DFT results

We ran r2SCAN on Sc substituting for Nb in TiNbAlC [P-3m1] (1 in 8) and found that its a-axis lattice constant is 3.090 Å, its c-axis lattice parameter is 13.89 Å, its ⟨d$_{NN}$⟩ (dopant site, 3-fold coordination) is 2.245 Å and its volumetric strain based on volume per atom is 0.992 %.
Experiment gives AlN (F-43m) a smallest direct gap of 5.93 eV (film, spectroscopic ellipsometry). We ran SCAN on a (110)-oriented surface of AlN [F$\bar{4}$3m] (d$_{slab}$ = 9.3 Å) and found that its computed smallest direct gap is 3.295 eV.
We ran LDA on hcp Au and found that its N(E) within ~0.2 eV of E$_F$ is 0.302 states/eV per atom and its ⟨v$_F$⟩ is 12.86 10⁵ m/s.
We ran HSE06@PBE on a (110)-oriented film of SrF$_2$ (≈8-Å-thick layer) and found that its computed smallest direct gap is 7.566 eV.
We ran PET-OMat-S (machine-learned potential) on GaAl3SbAs3 [Amm2] and found that its ΔH$_f$ is -0.33 eV per atom.
When an In atom occupying a Pb lattice site (In$_{\mathrm{Pb}}$) in α-PbF$_2$ (1 out of 8) is calculated with PBE, the total spin magnetic moment of the cell is 1 μ_B and the largest atomic spin magnetic moment is 0.185 μ_B.
We ran r2SCAN on a (0001)-oriented surface of Al$_3$Lu [P6$_3$/mmc] (d$_{slab}$ = 9.2 Å) and found that its vacuum work function is 4.04 eV.
We ran SCAN on a Ga atom occupying a Sn lattice site (Ga$_{\mathrm{Sn}}$) (site 2 of 4) in ordered Sn$_{0.3125}$Ge$_{0.0625}$Si$_{0.625}$ [P2] (1 out of 10) (remark: doubtful: it includes the strain energy of another functional's geometry) and found that its energy of substitution is -0.11 eV.
We ran rVV10 on ordered MoSSe$_{0.25}$Te$_{0.75}$ [P3m1] and found that its N(E) within ~0.4 eV of E$_F$ is 0.086 states/eV per atom.
When a neutral Sn-site vacancy (V$_{\mathrm{Sn}}$) in Sn$_3$HfC$_4$ [P$\bar{4}$3m] (32-atom cell, chemical potentials of the pure elements) is calculated with PBE, the formation energy E$_f$ is 6.26 eV.
We ran PBEsol on a neutral Ir antisite on the Zn site (Ir$_{\mathrm{Zn}}$) in ZnIrHfCa [F$\bar{4}$3m] (32-atom simulation cell) and found that its N(E) within ~0.4 eV of E$_F$ is 0.541 states/eV per atom.
In the lab, SnS2 (P-3m1) shows an electron affinity of 4.16 eV (single crystal, 300 K, slight surface contamination, possible band bending, XPS and IPES). We ran PBEsol+D3(BJ) on a sheet of 4H-SnS2 [P63mc] (2 layers) (remark: doubtful) and found that its electron affinity χ is 5.28 eV.